First-principles data

NbW2S3Se3, sheet | GGA-PBEsol | a-axis lattice constant: 3.274 Å | unit cell dimension b: 16.97 Å | average nearest-neighbor distance ⟨d_NN⟩: 2.442 Å | thickness between the outermost atoms: 3.465 Å
Co2FeSi (Fm-3m) | LDA (remark: doubtful) | wavenumber of the lowest-lying optical phonon at the Brillouin zone centre (negative if imaginary): 194.3 cm⁻¹
A15 V3Ge | r²SCAN | a-axis lattice constant: 4.740 Å | theoretical density: 7.032 g/cc | average nearest-neighbor distance ⟨d_NN⟩: 2.440 Å | minimum distance from V to its nearest neighbors: 2.370 Å | maximum first-shell V–neighbour separation r_max: 2.902 Å [measured: a = 4.769 Å (beta-W type (A15), X-ray diffraction)]
MgGeO2 (No. 62) | rev-vdW-DF2 | m_e*: 0.59 mₑ
8H-zinc sulfide (No. 186), P63mc starting geometry (form 1) | PET-OMAD-S (machine-learned potential) | mean atomic volume: 19.2 Å^3/atom [measured: volume = 19.71 Å³/atom (8-layer polytype, diffraction)]
CoFe3B2 (No. 42) | MACE-MPA-0 (machine-learned potential) | isotropic shear modulus μ (Hill approximation): 152.1 GPa | Hill-averaged Young's modulus: 374.9 GPa
natroxalate (NaCO2), uniaxial [010] strain of +1%, laterally clamped | WC (remark: doubtful) | hole conductivity effective mass (directional harmonic mean): 5.715 mₑ
Co3Pd (No. 44), ferromagnetic | GGA-PBE | mean atomic volume: 12.2 Å^3/atom
ordered In0.75Ga0.25Bi (No. 215) | LDA | mean atomic volume: 35.2 Å^3/atom
ScInGa2O6 (No. 164) | r²SCAN | hole conductivity effective mass (directional harmonic mean): 2.355 mₑ
WTi3Si4 (Pmm2) | TPSS (remark: doubtful: it includes the strain energy of another functional's geometry) | heat of formation: -0.43 eV atom⁻¹
tin monoxide (SnO), nanosheet, in the CdO lattice | PW91 | calculated smallest direct gap: 2.238 eV
rubidium tetrachloropalladate (Rb2PdCl4) (No. 123), (001) biaxial strain, ε = +1.6% | GGA-PBE | a-axis lattice constant: 7.454 Å | lattice constant c: 4.391 Å | theoretical density: 2.852 g/cc | average nearest-neighbor distance ⟨d_NN⟩: 2.653 Å | minimum distance from Pd to its nearest neighbors: 2.337 Å | maximum first-shell Pd–neighbour separation r_max: 2.337 Å [measured: unstrained Rb2PdCl4 (P4/mmm): a = 7.228, c = 4.34 Å (quoted from Marchée and van Rosmalen)]
bismuth-IV | GGA-PBEsol | maximum first-shell Bi–neighbour separation r_max: 3.662 Å
wurtzite BAs (P63mc), +1.2% biaxial strain in the (0001) plane | GGA-PBEsol | wavenumber of the lowest-lying optical phonon at the Brillouin zone centre (negative if imaginary): 129.5 cm⁻¹ | ⟨ε_∞⟩: 9.789
PbRuO3 (No. 221), in the BaRuO3 lattice | GGA-PBE | density of states at the Fermi level: 0.406 states/eV per atom | degree of spin polarisation around E_F: -16.98 % | largest local magnetic moment (spin contribution): 1.192 Bohr magnetons
CSi7 (Cm), +0.75% biaxial strain in the (001) plane | GGA-PBEsol | maximum first-shell C–neighbour separation r_max: 2.093 Å | out-of-plane strain ε_⊥ for the (001) orientation: -0.542 %
CdAlGaS4 (P2), +2% uniaxial strain along [100] | GGA-PBE | E_strained − E_unstrained: 0.934 meV atom⁻¹ | σ (uniaxial, tension positive): 0.749 GPa
ScGaAlN3 (No. 156) | MACE-MPA-0+D3(BJ) (machine-learned potential) | bulk modulus K: 237 GPa
RuNb2N3 (No. 189) | optB88-vdW | DOS near E_F (about ±0.4 eV): 0.775 states/eV per atom
hafnium germanate (HfGeO4) (No. 65), +1.8% shear, axes [001] and [100] | GW (G0W0 from PBE) | calculated smallest direct gap: 3.269 eV
ordered Mg0.5Zn0.5SnO3 (No. 146), (0001) biaxial strain, ε = -1.2% | GGA-PBEsol | E_strained − E_unstrained: 4.117 meV atom⁻¹ | average in-plane stress (tensile positive): -4.466 GPa
ordered Cd0.5Zn0.5S0.5Se0.5 (No. 156), in the HgZnSSe lattice | PET-MAD-S 1.6 (machine-learned potential) | C44: 17.87 GPa | Poisson's ratio (Voigt–Reuss–Hill average): 0.330 | isotropic aggregate V_P: 4.151 km/s | S-wave velocity of the polycrystalline material: 2.091 km/s | Debye characteristic temperature from elastic data: 240.7 K
PtPdNi2Si2 (No. 156) | PET-OMat-S (machine-learned potential) | mean atomic volume: 13.4 Å^3/atom
tungsten disulfide (WS2) (No. 194), (0001) biaxial strain, ε_∥ = +1.6%, ε_⊥ = 0 | GFN1-xTB (tight binding) | calculated bandgap: 1.51 eV [measured: WS2 (layered van der Waals crystal, P63/mmc): band gap = 1.4 eV (300 K, ionic liquid-gated ambipolar transistor transfer curves)]
Mg2PbSe2S (Cmc21) | PET-OMAD-S (machine-learned potential) | bulk modulus K: 32 GPa
ordered ScIn0.5Ga0.5Se3 (No. 187) | GGA-PBEsol | mean atomic volume: 25.2 Å^3/atom
monoclinic indium monoselenide (No. 12) | HSE06@PBE | calculated bandgap: 1.09 eV [measured: InSe (rhombohedral, R3m): band gap = 1.32 eV (indirect)]
CaZnMnO4 (I4mm) | mBJ | largest local magnetic moment (spin contribution): 2.560 Bohr magnetons
TiNbCo4 (F-43m) | MACE-MPA-0 (machine-learned potential) | bulk modulus K: 203 GPa
neodymium monosulfide (NdS) (No. 225) | GGA-PBE | Debye characteristic temperature from elastic data: 286.6 K
Ge3C (P3m1), +2.25% shear strain between [11-20] and [1-100] | GFN1-xTB (tight binding) | DOS near E_F (about ±0.2 eV): 0.109 states/eV per atom | E_strained − E_unstrained: 0.918 meV atom⁻¹ | shear stress: 0.682 GPa